Simulation summary

At the DFT (PBEsol) level, a Ti_Nb center (site 2 of 2) in LaYNb2O8 in C2, no. 5 (1 in 4) shows a lattice constant a of 7.088 Å, a unit cell dimension b of 11.16 Å, a lattice constant c of 5.066 Å, an average distance from the dopant site to its 4 nearest neighbors of 1.867 Å and a volumetric strain based on volume per atom of -0.762 %.
At the DFT (PBEsol) level, a Ge_P center in Al4N3P in P3m1, no. 156 (1 in 4) shows a lattice constant a of 3.228 Å, a lattice constant c of 11.05 Å, an average distance from the dopant site to its 4 nearest neighbors of 2.377 Å and a volumetric strain based on volume per atom of -0.122 %.
According to DFT (PBE), an Au_Mg center (site 1 of 2) in Mg2AlNbO6 in R3, no. 146 (12.5% Au) has a lattice constant a of 5.118 Å, a lattice constant c of 14.13 Å, an average distance from the dopant site to its 6 nearest neighbors of 2.306 Å and a volumetric strain based on volume per atom of 2.179 %.
According to DFT (PBE), ZrTa2C3 in Pmmm has a lattice constant a of 3.215 Å, a unit cell dimension b of 4.548 Å and a lattice constant c of 9.647 Å.
At the DFT (PBE) level, scheelite-type BaWO4 in I41/a shows a lattice constant a of 5.696 Å, a lattice constant c of 12.90 Å, a volumetric mass density of 6.111 g cm⁻³, an avg. NN distance rNN of 1.959 Å and an average distance d_avg from W to the 4 nearest atoms of 1.794 Å. Measurements on it find a = 5.614, c = 12.715 Å (tetragonal) and a density of 6.4 g/cm³ (tetragonal).
According to DFT (PBEsol), zinc telluride in P63mc, no. 186 has a lattice constant a of 4.277 Å, a lattice constant c of 21.00 Å, a volumetric mass density of 5.777 g cm⁻³, an avg. NN distance rNN of 2.619 Å and a shortest nearest-neighbor distance of 2.618 Å. Experimentally, ZnTe (cubic, F-43m) has a density of 5.636 g/cm³ (single crystal, 298 K).
At the r2SCAN meta-GGA level, a S_As center (next to 2 Ga and 2 In) in In3GaAs3Bi in Amm2, no. 38 (1 in 12) shows a lattice constant a of 4.386 Å, a unit cell dimension b of 8.716 Å, a lattice constant c of 12.38 Å, an average distance from the dopant site to its 4 nearest neighbors of 2.695 Å and a volumetric strain based on volume per atom of 0.643 %.
At the DFT (PBEsol) level, Bi substituting for Si in beta-Y2Si2O7 in C2/m (1 in 6) shows a lattice constant a of 6.893 Å, a unit cell dimension b of 9.118 Å, a lattice constant c of 4.836 Å, an average distance from the dopant site to its 4 nearest neighbors of 2.075 Å and a volumetric strain based on volume per atom of 3.837 %.
At the PBE+D3(BJ) level, beta-anhydrous magnesium chloride in P-3m1, no. 164 shows a lattice constant a of 3.616 Å, a lattice constant c of 5.848 Å, a volumetric mass density of 2.388 g cm⁻³, an avg. NN distance rNN of 2.500 Å and an average layer spacing d_avg of 5.848 Å. Measurements on MgCl2 (P-3m1) find a = 3.641, c = 5.927 Å (diffraction). Measurements on MgCl2 (hexagonal, R-3m) find a density of 2.325 g/cm³ (observed).
According to DFT (PBEsol), B2 AlPd in Pm-3m has a lattice constant a of 3.043 Å. In experiments on AlPd (Pm-3m), a = 3.036 Å (CsCl type, high-temperature phase).
According to DFT (PBE), a Cd_Tl center in thallium bismuth ditelluride in R-3m, no. 166 (1 in 7) has a lattice constant a of 4.599 Å, a lattice constant c of 23.48 Å, an average distance from the dopant site to its 6 nearest neighbors of 3.287 Å and a volumetric strain based on volume per atom of -2.179 %.
According to DFT (PBE), MnNbO4 in Cmmm (remark: not the ground state) has a lattice constant a of 6.550 Å, a unit cell dimension b of 7.139 Å and a lattice constant c of 2.987 Å.
At the DFT (PBEsol) level, LiAuCuIn in F-43m, no. 216 shows a lattice constant a of 6.238 Å.
According to r2SCAN meta-GGA, a Zr_Ti center in TiNbC2 in R-3m, no. 166 (1 in 7) has a lattice constant a of 3.140 Å, a lattice constant c of 15.37 Å, an average distance from the dopant site to its 6 nearest neighbors of 2.265 Å and a volumetric strain based on volume per atom of 1.982 %.
According to DFT (PBEsol), As substituting for Te in Sn3STe2 in P-3m1 (1 in 8) has a lattice constant a of 4.260 Å, a lattice constant c of 10.60 Å, an average distance from the dopant site to its 6 nearest neighbors of 2.942 Å and a volumetric strain based on volume per atom of -1.772 %.
At the DFT (PBE) level, a Ge_Al center (site 1 of 3) in ordered In0.5Al1.5O3 in R3, no. 146 (1 in 12) shows a lattice constant a of 5.043 Å, a lattice constant c of 13.49 Å, an average distance from the dopant site to its 6 nearest neighbors of 2.061 Å and a volumetric strain based on volume per atom of 1.748 %.